[HISS] Gd2VAsO8 (Pmma), 2 + 2 superlattice: net magnetic moment = 1.17 μB/atom
[PBEsol+U] hübnerite (MnWO₄) (remark: not the ground state): largest spin moment on one atom = 4.643 μB; vs experiment: ordered moment 4.42 μB (for Mn)
[GFN1-xTB (tight binding)] Si (P4₃2₁2): volume = 20.2 Å³/atom; vs experiment: Si (Fd-3m): volume 20.02 Å³/atom (diffraction)
[HSE06] ordered Mo₃Mg₀.₅Cd₀.₅ (P-4m2), (2+2) SL: calculated band gap = 0.00 eV
[LDA] ordered PbSe₀.₅S₀.₅ (P4/mmm), (1+1) SL: volume = 26.2 Å³/atom
[PBEsol] ordered RuCoCuAl₀.₅Ga₀.₅ (P4mm), (1+1) SL: volume = 12.1 Å³/atom
[PBEsol] CaFe₂Ni₃ (P6/mmm): net magnetic moment = 1.16 μB/atom
[PET-OMAD-S (machine-learned potential)] YPtSiGe (C2/m), (2+2) SL: bulk modulus = 118 GPa
[PBEsol] CoAgCu₄ (C2/m), (2+2) SL: density = 9.575 g/cm³, mean distance to the nearest neighbour = 2.466 Å, lattice constant a = 4.444 Å, lattice constant b = 7.755 Å, lattice constant c = 8.475 Å, β of the conventional cell = 90.21 °
[TM] MnMoIr₆ (P-3m1), (2+2) SL (remark: doubtful: it includes the strain energy of another functional's geometry): formation energy = -0.23 eV/atom
[GW (G0W0 from PBEsol)] Co (Fm-3m): density of states within about 0.4 eV of the Fermi level = 1.083 states/eV per atom, spin polarisation near the Fermi level = -67.43 %
[LAK] ordered Ag₂SiTe₀.₅S₀.₅Se₂ (Cm), (1+1) SL (remark: doubtful: it includes the strain energy of another functional's geometry): formation energy = -0.32 eV/atom
[vdW-DF-C09] IrSi2 (C2/m): density of states within about 0.4 eV of the Fermi level = 0.286 states/eV per atom
[LAK] Ti₂CoAl₂ (I4mm): density of states within about 0.4 eV of the Fermi level = 0.714 states/eV per atom
[PET-OMAD-S (machine-learned potential)] Y₃ZrIr₂Rh₂ (P4/mmm), (4+4) SL: volume = 18.9 Å³/atom
[PBEsol] wolframite-type MgMoO₄ (P2/c): mean electronic relative permittivity = 4.859, long-wavelength refractive index (mean over directions) = 2.204; vs experiment: MgMoO4 (C2/m): refractive index 1.83 (powder, at 589 nm, middle principal value, grain immersion in white light)
[LDA] wurtzite InAs: volume = 27.2 Å³/atom; vs experiment: InAs (F-43m): volume 27.79 Å³/atom (diffraction)
[r²SCAN] ZnGePSb (Cc): formation energy = -0.14 eV/atom
[HSE06] ordered HfSi₀.₅Ge₀.₅O₄ (P2/c), (2+2) SL: volume = 11.1 Å³/atom
[r²SCAN] CuGeAsTe (R3m): formation energy = -0.06 eV/atom
[r²SCAN] ordered Co₂Zr₀.₅Ti₀.₅Si₂ (P4/mmm), (1+1) SL: density of states within about 0.4 eV of the Fermi level = 0.524 states/eV per atom
[LDA] Mo (P6/mmm): density of states within about 0.4 eV of the Fermi level = 1.187 states/eV per atom
[HSE06] BaMgPH (P3m1): formation energy = -0.90 eV/atom
[PBEsol] LiAuSe (Cmcm) (remark: doubtful: it relaxed to a cell whose proportions differ from the given one's by over 8%): volume = 24.5 Å³/atom